First-principles data

When NaZn2 (space group Fd-3m) (at 2.5 GPa) is calculated with DFT-PBEsol, the mean atomic volume is 17.1 Å^3/atom.
When L21 AuCuZn2 is calculated with SevenNet-l3i5 (machine-learned potential), the mean atomic volume is 14.8 Å^3/atom. Experimentally, it has a volume of 14.26 Å³/atom (diffraction).
We ran EAM (force field) on FeCoPdCu (space group Pmmm) (-3% biaxial strain in the (001) plane) and found that its mean atomic volume is 12.3 Å^3/atom.
When GeBiInTe4 (space group I-4m2) (at 2 GPa) is calculated with DFT-PBEsol, the mean atomic volume is 31.1 Å^3/atom.
We ran DFT-PBE on KNbO3 (space group Pm-3m) (+1% biaxial strain in the (001) plane) and found that its mean atomic volume is 13.3 Å^3/atom. Experiment gives unstrained KNbO3 (P4mm) a volume of 12.98 Å³/atom (diffraction).
When CoCuIn (space group P63/mmc) is calculated with DFT-PBE, the mean atomic volume is 14.7 Å^3/atom.
We ran PBE+D3(BJ) on Bi3SbSeTe5 (space group Pm) and found that its mean atomic volume is 32.2 Å^3/atom.
We ran DFT-PBEsol on In4Al2As3Sb3 (space group Amm2) (at 3 GPa) and found that its mean atomic volume is 22.6 Å^3/atom.